DFT results

At the HSE06@PBE level, Ge3SiO8 in C2/m, no. 12 shows a theoretical smallest direct gap of 4.289 eV.
At the HSE level, GaAlNP in P3m1, no. 156 (+1% (0001) biaxial strain) shows a theoretical smallest direct gap of 0.174 eV.
At the HSEsol level, Sc2GeSiO7 in Cm, no. 8 shows a theoretical smallest direct gap of 6.557 eV.
At the GGA-PBEsol level, Li3Ag5O4 in C2/m, no. 12 shows a theoretical smallest direct gap of 0.848 eV.
At the MS2 level, GaYN2 in R3m shows a theoretical smallest direct gap of 1.334 eV.
At the HSE06@PBE level, CdZn3S2Te2 in P-4m2, no. 115 (+1.6% (001) biaxial strain) shows a theoretical smallest direct gap of 1.627 eV.
According to PBE0@PBE, WZ aluminium arsenide has a theoretical smallest direct gap of 3.139 eV. In experiments on AlAs (F-43m), the smallest direct gap is 2.9 eV (300 K).
According to HSE06@PBE, 1T-stannic selenide in P-3m1, no. 164 (shear strain of +1.8% between the [1-100] and [0001] directions) has a theoretical smallest direct gap of 1.810 eV. As measured, unstrained SnSe2 (CdI2 type (C6), P-3m1) has a smallest direct gap of 1.62 eV (direct transition, optical absorption).
According to GGA-PBE, La3YO6 in R-3, no. 148 (-2% (0001) biaxial strain) has a theoretical smallest direct gap of 3.886 eV.
At the GFN1-xTB (tight binding) level, Si5C3Ge2 in I-4m2, no. 119 (P = 1.5 GPa) shows a theoretical smallest direct gap of 0.405 eV.
According to GW (G0W0 from LDA), tetragonal barium metatitanate in P4mm, no. 99 has a theoretical smallest direct gap of 3.977 eV. In experiments on BaTiO3 (P4mm), the smallest direct gap is 3.05 eV (tetragonal, single crystal, 298 K, from k^2 extrapolation, optical absorption edge).
According to HSE06@PBE, a sheet of MoSSe has a theoretical smallest direct gap of 2.059 eV.
According to GGA-PBE, cubic indium digermanate (+0.5% (110) biaxial strain) has a theoretical smallest direct gap of 1.100 eV. Measurements on unstrained In2Ge2O7 (C2/m) find a band gap of 4.43 eV.
According to GGA-PBE, BST 50/50 in P4/mmm, no. 123 (+1.6% strain along the [001] axis, no transverse cell relaxation) has a theoretical smallest direct gap of 1.986 eV. When BaSrTi2O6 (alloy, Pm-3m) is measured, the smallest direct gap is 3.96 eV (film, optical transmittance).
According to DFT-LDA, In4BrClI2 in Cm (at 1 GPa) has a theoretical smallest direct gap of 0.737 eV.
According to r²SCAN, GeSi5 in P3m1, no. 156 has a theoretical smallest direct gap of 1.739 eV.
According to GGA-PBE, PbMgFeH6 in F-43m, no. 216 (P = 16 GPa) has a theoretical smallest direct gap of 0.212 eV.
At the GGA-PBE level, KGaSTe in R3m shows a theoretical smallest direct gap of 0.750 eV.
According to HSE, InGaPSb in R3m, no. 160 has a theoretical smallest direct gap of 0.464 eV.
According to GGA-PBE, Lu2ScAlO6 in I4/m, no. 87 (P = 8 GPa) has a theoretical smallest direct gap of 3.616 eV.
At the GGA-PBEsol level, Sr2ZrTiO6 in Fm-3m shows a theoretical smallest direct gap of 2.446 eV.
According to GGA-PBEsol, ScInAl2N4 in I-4, no. 82 ((001)-plane biaxial strain: -3%, cell clamped out of plane) has a theoretical smallest direct gap of 3.124 eV.
According to HSE06@PBE, Ge3Si3N8 in C2, no. 5 (using the Zr3Si3N8 cell parameters) has a theoretical smallest direct gap of 2.660 eV.
According to GGA-PBE, SnGe4S2Se3 in R3m, no. 160 (+1% (10-10) biaxial strain) has a theoretical smallest direct gap of 0.435 eV.